Computed values

[GGA-PBEsol] Al4SiGe3P4 (Cm), (001)-plane biaxial strain: -1% (remark: without LO-TO splitting): highest Γ-point phonon frequency = 443 1/cm
[PET-OMat-S (machine-learned potential)] NbCu3 (P63/mmc) (remark: without LO-TO splitting): highest Γ-point phonon frequency = 239 1/cm
[GGA-PBEsol] D0a TiCu3, [100] axis strained uniaxially by -1% (remark: without LO-TO splitting): highest Γ-point phonon frequency = 281 1/cm
[HSE] LiClF6 (R-3) (remark: doubtful: it relaxed to a cell whose proportions differ from the given one's by over 8%; without LO-TO splitting): highest Γ-point phonon frequency = 665 1/cm
[r²SCAN] CdHgC4N4Se3S (P1) (remark: without LO-TO splitting): highest Γ-point phonon frequency = 2199 1/cm
[SevenNet-l3i5+D3(BJ) (machine-learned potential)] CsTaOI3Br (P1) (remark: without LO-TO splitting): highest Γ-point phonon frequency = 457 1/cm
[HSE] SrCaPt2Ga (Imm2) (remark: without LO-TO splitting): highest Γ-point phonon frequency = 212 1/cm
[SevenNet-l3i5 (machine-learned potential)] MnCo2Sn (Fm-3m), -1.5% uniaxial strain along [110] (remark: without LO-TO splitting): highest Γ-point phonon frequency = 212 1/cm
[r²SCAN] BaMgAg2Si (I-4m2) (remark: without LO-TO splitting): highest Γ-point phonon frequency = 225 1/cm
[DFT-LDA] Ag2ScSn (P4/mmm) (remark: without LO-TO splitting): highest Γ-point phonon frequency = 234 1/cm
[HSE] Nb2VC3 (P-3m1) (remark: without LO-TO splitting): highest Γ-point phonon frequency = 660 1/cm
[GGA-PBEsol] chalcopyrite AgInSe2 (I-42d) (remark: without LO-TO splitting): highest Γ-point phonon frequency = 203 1/cm [expt.: highest zone-centre phonon 219 cm⁻¹ (single crystal, polarised far-infrared reflectivity at room temperature)]
[HSE06+D3] LuScTe2BrCl (Pmm2), (001)-plane biaxial strain: +3% (remark: without LO-TO splitting): highest Γ-point phonon frequency = 265 1/cm
[r²SCAN] InGa6P7 (R3m), (0001)-plane biaxial strain: -1% (remark: without LO-TO splitting): highest Γ-point phonon frequency = 397 1/cm
[DFT-LDA] ZrIr2Pt (P4/mmm) (remark: without LO-TO splitting): highest Γ-point phonon frequency = 217 1/cm
[rVV10] monoclinic As2Se3, +2.25% (010) biaxial strain, out-of-plane dimension fixed (remark: without LO-TO splitting): highest Γ-point phonon frequency = 254 1/cm
[GGA-PBEsol] SrRhGe3 (I4mm) (remark: without LO-TO splitting): highest Γ-point phonon frequency = 247 1/cm
[r²SCAN] PbSnTe2 (R3m) (remark: without LO-TO splitting): highest Γ-point phonon frequency = 139 1/cm [expt.: Pb0.5Sn0.5Te (alloy, cubic rocksalt, Fm-3m): highest zone-centre phonon 41.13 cm⁻¹ (300 K, inelastic neutron scattering)]
[HISS] Fe2Rh (Fd-3m) (remark: doubtful; without LO-TO splitting): highest Γ-point phonon frequency = 434 1/cm
[HSE] Pd2Cu2Sn (I4mm), in the Au2Cu2Sn lattice (remark: without LO-TO splitting): highest Γ-point phonon frequency = 150 1/cm
[GGA-PBEsol] Sn3AsO4F3 (R3), in the Sn3PO4F3 lattice (remark: without LO-TO splitting): highest Γ-point phonon frequency = 812 1/cm
[GGA-PBEsol] CsCdTlCl6 (P312), (0001)-plane biaxial strain: -1.5% (remark: without LO-TO splitting): highest Γ-point phonon frequency = 244 1/cm
[GGA-PBEsol] Ti4WIn3 (P4/mmm) (remark: without LO-TO splitting): highest Γ-point phonon frequency = 293 1/cm
[r2SCAN+D3(BJ)] Sn3ZnO4 (Amm2), -2% biaxial strain in the (001) plane (remark: without LO-TO splitting): highest Γ-point phonon frequency = 565 1/cm
[GGA-PBEsol] NaO2F2 (C2/m) (remark: without LO-TO splitting): highest Γ-point phonon frequency = 1629 1/cm
[optB86b-vdW] Rh2CuPb (Fm-3m) (remark: without LO-TO splitting): highest Γ-point phonon frequency = 182 1/cm
[GGA-PBEsol] K2CdSiSe4 (I-42m), in the Ag2CdSiSe4 lattice (remark: without LO-TO splitting): highest Γ-point phonon frequency = 477 1/cm
[r²SCAN] GaP (Pa-3) (remark: without LO-TO splitting): highest Γ-point phonon frequency = 372 1/cm [expt.: GaP (F-43m): highest zone-centre phonon 364.2 cm⁻¹ (far-infrared ellipsometry)]
[PET-OMAD-S (machine-learned potential)] Ta3Ir (Pm-3n) (remark: without LO-TO splitting): highest Γ-point phonon frequency = 253 1/cm
[B3LYP] PbGaAlSe4 (P4/nbm), in the PbGaAlS4 lattice (remark: without LO-TO splitting): highest Γ-point phonon frequency = 409 1/cm
[rev-vdW-DF2] Ta3S2 (I4/mmm) (remark: without LO-TO splitting): highest Γ-point phonon frequency = 304 1/cm
[GGA-PBEsol] K2SnH6 (P-3m1) (remark: without LO-TO splitting): highest Γ-point phonon frequency = 1539 1/cm